Simulation summary

Q: What does MACE-MPA-0 (machine-learned potential) give for the tantalum niobium oxide TaNbO$_{5}$ (Pm) (+1.5% uniaxial deformation along [001])?
A: The average volume per atom is 14.4 Å3/atom.

Q: What does PBE+D3(BJ) give for AuBiPF (P3m1)?
A: The average volume per atom is 22.7 Å3/atom.

Task: estimate the PBEsol result for ZnSe (Fm-3m).
Answer: average volume per atom 18.4 Å3/atom
In the lab, ZnSe (F-43m) shows a volume of 22.55 Å³/atom (diffraction).

Q: What does r²SCAN give for the mercury zinc sulfide HgZnS$_{2}$ (P3m1) (+2% (11$\bar{2}$0) biaxial strain)?
A: The average volume per atom is 23.1 Å3/atom.

Task: estimate the PET-OMat-S (machine-learned potential) result for the gold vanadium oxide AuVO$_{2}$ (R$\bar{3}$m).
Answer: average volume per atom 15.6 Å3/atom

Q: What does PBE give for cubic Ag2O (Pn-3m) (-0.8% uniaxial strain along [110])?
A: The average volume per atom is 18.5 Å3/atom.
Experiment gives unstrained Ag2O (Pn-3m) a volume of 17.50 Å³/atom (diffraction).

Q: What does PBE give for KLaFeTaO$_{6}$ (F$\bar{4}$3m) (remark: doubtful)?
A: The average volume per atom is 12.0 Å3/atom.

Task: estimate the optB88-vdW result for Y2O3 (R3m).
Answer: average volume per atom 15.3 Å3/atom
In experiments on Y2O3 (Ia-3), the volume is 14.89 Å³/atom (diffraction).

Q: What does rigid-ion Morse (force field) give for titanium orthosilicate (Pmma) (+0.75% (001) biaxial strain)?
A: The average volume per atom is 20.1 Å3/atom.

Task: estimate the MACE-MPA-0 (machine-learned potential) result for CoAsO$_{3}$ (R3c) (+3% (0001) biaxial strain) (remark: doubtful: it relaxed to a cell whose proportions differ from the given one's by over 8%).
Answer: average volume per atom 14.6 Å3/atom

Q: What does r²SCAN give for AlB2-type yttrium diboride (+2% (0001) biaxial strain)?
A: The average volume per atom is 12.5 Å3/atom.
Experimentally, unstrained YB2 (P6/mmm) has a volume of 11.98 Å³/atom (diffraction).

Q: What does WC give for collapsed tetragonal CaFe2As2 (I4/mmm)?
A: The average volume per atom is 16.0 Å3/atom.

Task: estimate the PBEsol result for kappa-aluminium oxide (+2% (001) biaxial strain).
Answer: average volume per atom 9.3 Å3/atom
Measurements on unstrained Al2O3 (Pna21) find a volume of 8.97 Å³/atom (diffraction).

Task: estimate the PBEsol result for Co3Pt2Cu3 (P-4m2).
Answer: average volume per atom 12.1 Å3/atom

Task: estimate the PBE result for the cadmium mercury zinc sulfide CdHgZnS$_{3}$ (P3m1).
Answer: average volume per atom 24.3 Å3/atom

Q: What does MACE-MPA-0+D3(BJ) (machine-learned potential) give for NaBH$_{8}$O$_{7}$ (P$\bar{1}$) (+2% (001) biaxial strain)?
A: The average volume per atom is 8.8 Å3/atom.
In experiments on unstrained NaBH8O7 (P-1), the volume is 8.69 Å³/atom (diffraction).

Q: What does PET-OMat-S (machine-learned potential) give for Pt$_{4}$GeSi (C2/m)?
A: The average volume per atom is 16.4 Å3/atom.

Task: estimate the PBEsol result for Ca$_{3}$NCl$_{3}$ (Pm$\bar{3}$m) (0.5 GPa).
Answer: average volume per atom 21.3 Å3/atom

Q: What does PET-OMat-S (machine-learned potential) give for SnPb$_{2}$Si$_{3}$Ge$_{6}$ (P31m) (-0.8% (0001) biaxial strain)?
A: The average volume per atom is 26.5 Å3/atom.

Task: estimate the PBEsol result for the indium gallium nitride In$_{2}$Ga$_{3}$N$_{5}$ (R$\bar{3}$m).
Answer: average volume per atom 10.7 Å3/atom

Task: estimate the PET-OMAD-S (machine-learned potential) result for YGa5N6 (P2/m).
Answer: average volume per atom 10.3 Å3/atom

Q: What does r²SCAN give for In3Sn (Cmmm) (-1.5% biaxial strain in the (010) plane)?
A: The average volume per atom is 26.2 Å3/atom.

Task: estimate the PBEsol result for La$_{2}$ScGa$_{9}$ intermetallic (P$\bar{3}$m1).
Answer: average volume per atom 19.8 Å3/atom

Task: estimate the LDA result for the hafnium tungsten nitride HfWN (P31m) (+2.4% (11$\bar{2}$0) biaxial strain).
Answer: average volume per atom 13.4 Å3/atom

Task: estimate the SevenNet-0+D3(BJ) (machine-learned potential) result for In₃TeSeS (Cm) (at 3 GPa).
Answer: average volume per atom 27.8 Å3/atom

Q: What does PET-OMAD-S (machine-learned potential) give for Sn$_{2}$Si$_{3}$Ge$_{5}$ (R3m)?
A: The average volume per atom is 24.0 Å3/atom.

Task: estimate the PBEsol result for the titanium hafnium oxide Ti$_{2}$HfO$_{5}$ (Cm) (+1.2% (001) biaxial strain).
Answer: average volume per atom 11.7 Å3/atom

Task: estimate the SevenNet-0 (machine-learned potential) result for RhCo intermetallic (P$\bar{3}$m1) (-1% uniaxial deformation along [11$\bar{2}$0]).
Answer: average volume per atom 12.7 Å3/atom

Q: What does PBE give for the gallium aluminum arsenide GaAl$_{2}$As$_{3}$ (P3m1)?
A: The average volume per atom is 23.6 Å3/atom.

Q: What does PBEsol give for Hf4CN3 (Cmmm)?
A: The average volume per atom is 11.6 Å3/atom.

Q: What does revTPSS give for wolfram (Fm$\bar{3}$m)?
A: The average volume per atom is 16.1 Å3/atom.
In experiments on W (Im-3m), the volume is 15.85 Å³/atom (diffraction).

Q: What does rev-vdW-DF2 give for Sn$_{4}$Si$_{4}$C$_{5}$Ge$_{3}$ (P3m1) (3 GPa)?
A: The average volume per atom is 16.7 Å3/atom.